formula & symmetry & case & theory & remark & result & experiment \\
\hline
LiGeNO & R3m, rhombohedral & - & SCAN+rVV10 & doubtful: the cell isn't fully relaxed & calculated minimum direct energy gap 2.862 eV & - \\
ordered KNaS0.5Se0.5 & P4mm, tetragonal & - & MS2 & - & cell volume per atom 27.1 Å^3/atom & - \\
AlFeH6 & R-3, rhombohedral & - & r2SCAN & - & compression modulus 43 GPa & - \\
HgNi & Pm-3m & -2.25% biaxial strain in the (001) plane & vdW-DF2 & - & lowest zone-center optical phonon frequency (negative if imaginary) 120.3 cm-1 & - \\
Sn2HfSc3N2 & P3m1, trigonal & - & HSE12 & - & D(E) averaged from about 0.2 eV below to about 0.2 eV above E_F 0.270 states/eV per atom & - \\
TiS2 & P42/mnm, tetragonal & - & optB86b-vdW & without LO-TO splitting & maximum zone-center phonon frequency (no LO-TO splitting) 401 cm-1 & - \\
Pd5FeCo2 & I4/mmm, tetragonal & - & LDA & - & cell volume per atom 13.0 Å^3/atom & - \\
WRh & Pmma & +1.2% biaxial strain in the (010) plane & r2SCAN & - & lowest zone-center optical phonon frequency (negative if imaginary) 68.21 cm-1 & - \\
K2PbSe2O8 & R-3m & -1.6% biaxial strain in the (11-20) plane & r2SCAN & - & cell volume per atom 15.0 Å^3/atom & - \\
PbZr3O8 & I-42m, tetragonal & - & PBEsol & doubtful: two programs disagree under PBEsol & direction-averaged hole mass m_h (harmonic mean) 1.874 m_0 & - \\
NiCu3Mg2 & P-3m1 & on the lattice of NiCu3Al2 & HSE06 & - & lowest zone-center optical phonon frequency (negative if imaginary) 56.70 cm-1 & - \\
AgNiCa & Imma, orthorhombic & - & PBEsol & - & cell volume per atom 17.8 Å^3/atom & - \\
zincblende GaN & F-43m, cubic & - & PBEsol & - & average lattice thermal conductivity at 300 K 207.0 W/(m K); isotropic average of the lattice thermal conductivity tensor at 300 K in the absence of isotopic disorder 288.3 W/(m K) & GaN (P63mc): thermal conductivity = 230 W/(m K) (295 K) \\
ordered Cs0.5Rb0.5InCl3 & Cm, monoclinic & - & PBEsol & - & static dielectric constant 5.6 & - \\
CaMgSbH & P4/nmm & - & TPSSh & - & calculated bandgap 0.77 eV & - \\
ordered Ge0.625Si0.375 & Pm, monoclinic & +2.4% (001) biaxial strain & HSE06 & doubtful & calculated bandgap 0.52 eV & - \\
HgTa3 & Pm-3n, cubic & - & HSE06 & - & calculated bandgap 0.00 eV & - \\
Mg3NiO4 & Pm-3m & - & LDA & - & maximum spin magnetic moment on a single atom 1.089 μ_B & - \\
Al2InScO6 & P-3m1, trigonal & - & rMS-RPBEl & - & formation energy per atom -2.64 eV per atom & - \\
SnHfScN & P-3m1, trigonal & - & PET-OMAD-S (machine-learned potential) & - & cell volume per atom 16.4 Å^3/atom & - \\
SnCeO4 & P4/mmm, tetragonal & -1.5% (001) biaxial strain & r²SCAN+D3(BJ)-ATM & - & calculated minimum direct energy gap 1.841 eV & - \\
WGeSi & P4/mmm, tetragonal & - & PET-OMat-S (machine-learned potential) & - & cell volume per atom 14.5 Å^3/atom & - \\
Cu3Al & R-3m, rhombohedral & - & HSE06 & - & calculated bandgap 0.00 eV & - \\
Bi2ZrCu2 & P-3m1, trigonal & - & HSE06 & - & compression modulus 33 GPa & - \\